Formula & Space group & Case & Functional & Remark & Cell volume per atom [Å^3/atom] & measured \\
\hline
WAlO4 & P21/c & - & DFT (PBEsol) & - & 10.1 & WAlO4 (C2/m): volume = 9.78 Å³/atom (diffraction) \\
FrPtH & Cmcm & - & PET-MAD-S 1.6 (machine-learned potential) & - & 27.4 & - \\
CaZn2WO6 & R3 & - & PET-OMAD-S (machine-learned potential) & - & 11.8 & - \\
GeSn4C & Cm & - & DFT (PBEsol) & - & 25.4 & - \\
ZnAlBO4 & I-4 & under 4 GPa & hybrid DFT (HSE06) & - & 9.9 & - \\
Ga2AlP3 & I-4m2 & - & DFT (r2SCAN) & - & 20.3 & - \\
V4WRu & Cmmm & - & BEEF-vdW & - & 13.9 & - \\
Zr2AuZn & Pmmm & - & HISS+SOC & - & 19.0 & - \\
RbAgH2Br4 & I222 & - & DFT (r2SCAN) & - & 28.0 & - \\
LaYRhCu & Amm2 & - & r²SCAN+rVV10 & - & 22.3 & - \\
CaPtN & P42/mmc & under biaxial strain of +4.5% in the (110) plane & hybrid DFT (HSE06) & - & 17.7 & - \\
WMoSn & I4/mmm & at 1.5 GPa & SevenNet-0 (machine-learned potential) & doubtful: it relaxed to a cell whose proportions differ from the given one's by over 8% & 19.8 & - \\
HfZr2S6 & P-31m & - & SCAN+rVV10 & - & 22.8 & - \\
half-Heusler HfIrAs & F-43m & - & WC & - & 18.7 & - \\
stannite copper cadmium tin sulphide & - & uniaxial strain ε = +2.4% along [001] & DFT (PBEsol) & - & 20.8 & - \\
ScZr3N & Pm-3m & - & r²SCAN+rVV10 & - & 18.9 & - \\
CuCdVO4 & Cmcm & - & DFT (PBEsol) & - & 12.3 & volume = 12.72 Å³/atom (diffraction) \\
CoPt8 & I4/mmm & - & MEAM (force field) & - & 14.7 & - \\
C49 hafnium digermanide & - & under biaxial strain of -1.5% in the (001) plane & DFT (r2SCAN) & - & 17.4 & unstrained HfGe2 (Cmcm): volume = 18.03 Å³/atom (diffraction) \\
PdNb2S4Se2 & C2/m & uniaxial strain ε = +1% along [010] & rVV10 & - & 21.0 & - \\
moncheite (platinum ditelluride) & - & - & HSE06+D3(BJ) & - & 23.1 & volume = 24.43 Å³/atom (diffraction) \\
ordered Cs0.5Rb0.5Mg0.5Cd0.5P & Pmm2 & - & DFT (PBEsol) & - & 27.5 & - \\
rhombohedral trinickel carbide & - & - & hybrid DFT (HSE06) & - & 9.5 & - \\
La2PtAu & Amm2 & - & PET-MAD-S 1.6 (machine-learned potential) & - & 26.3 & - \\
CaAg4P2 & Cmmm & - & r²SCAN+D3(BJ)-ATM & - & 18.1 & - \\
ordered Hg0.5Zn0.5S0.5Se0.5 & R3m & under biaxial strain of -1% in the (0001) plane & DFT (r2SCAN) & - & 24.0 & - \\
Sn3S2I2 & C2/m & - & optB88-vdW & - & 34.8 & - \\
half-Heusler ZrPtSn & - & uniaxial strain ε = -3% along [001] & DFT (r2SCAN) & - & 21.4 & - \\
Ti2CoAl3 & R-3m & - & DFT (PBEsol) & - & 14.4 & - \\
Rh2Ru & Immm & - & vdW-DF-cx & - & 13.6 & - \\
SnSi3 & Pmmn & - & hybrid DFT (HSE06) & - & 23.3 & - \\
In2B3Sb5 & R3m & - & DFT (r2SCAN) & - & 24.4 & - \\